Calculations on BCo4Lu (P6/mmm) (no spin) with PBEsol yield a theoretical band gap of 0.00 eV.
With PBEsol, we obtain for CCuNSe (R3m) a formation energy of 0.29 eV/atom.
With LDA, we obtain for CFKO3Sr (P-6m2) (+1.5% uniaxial strain along [0001]) a volume of 15.0 Å³/atom. In the lab, unstrained CFKO3Sr (P-6m2) shows a volume of 16.07 Å³/atom (293 K, diffraction).
With MACE-MPA-0 (machine-learned potential), we obtain for Ca2TiSnO6 (Pmm2) a lowest optical phonon at the zone centre (negative if imaginary) of 55.14 cm⁻¹.
Calculations on NiPtSn2 (P-3m1) with PBE yield a volume of 19.2 Å³/atom.
Calculations on B4CoFeMo4 (P4/m) (-1% biaxial strain in the (110) plane) with PBE yield a magnetic moment of 0.20 μB/atom.
With PBE, we obtain for Co3IrSi4 (R3) a volume of 11.6 Å³/atom.
Calculations on Co2Ge (Pnma) with r2SCAN+rVV10 yield a theoretical band gap of 0.00 eV. In the lab, Co2Ge (hexagonal, P63/mmc) shows a band gap of 0 eV (metallic, no gap).